γ-C2S (Pnma), +2% (100) biaxial strain by rigid-ion Morse (force field) -> average volume per atom 14.1 Å3/atom [experimental value: unstrained Ca2SiO4 (Pnma): volume = 13.72 Å³/atom (diffraction)]
ReScSr2O6 (Fm-3m), +1.5% (001) biaxial strain by SevenNet-l3i5 (machine-learned potential) -> strain energy Es 5.415 meV per atom, ⟨σ∥⟩ (tension positive) 4.267 GPa
ordered PtGe0.5Si0.5 (Pmc2_1), uniaxial [100] strain of +1.6% by PBEsol -> longest Pt–X distance (X = first-shell neighbor) 2.944 angstrom, average lateral strain -0.604 %
Ni2HfSi2 (I4/mmm), uniaxial [001] strain of +1% by PBEsol -> density of states within about 0.2 eV of the Fermi energy 0.538 states/eV per atom, strain energy Es 0.627 meV per atom, uniaxial stress (tension positive) 1.685 GPa
CsKFe4As4 (Cmmm), -2.25% uniaxial strain along [100], other dimensions held by MACE-MPA-0 (machine-learned potential) -> strain energy Es 3.843 meV per atom, uniaxial stress (tension positive) -2.667 GPa
WTiSi4 (Amm2), uniaxial [100] strain of +2% by PBE -> calculated band-gap energy 0.00 eV
SnVSe4 (P-3m1) by WC -> calculated band-gap energy 0.00 eV
alpha-disodium disulfide, uniaxial [11-20] strain of +3% by LDA -> average electron effective mass 0.35 m₀
WMoN2 (P3m1), +1% biaxial strain in the (0001) plane by LDA -> lattice parameter along the a axis 2.853 angstrom, lattice parameter c 11.28 angstrom, theoretical density 12.86 g/cm3, average nearest-neighbor distance ⟨dNN⟩ 2.145 angstrom, shortest N–neighbor distance in the first coordination shell 2.122 angstrom, longest N–X distance (X = first-shell neighbor) 2.224 angstrom
AlGa2Sb3 (I-4m2), -3% (001) biaxial strain by HSE06@PBE -> calculated smallest direct gap 1.255 eV
Pb2SiC (R3m) by r2SCAN (remark: doubtful: it includes the strain energy of another functional's geometry) -> E_f 0.80 eV/atom
WTaTe4 (P-6m2) by rev-vdW-DF2 -> density of states within about 0.2 eV of the Fermi energy 0.545 states/eV per atom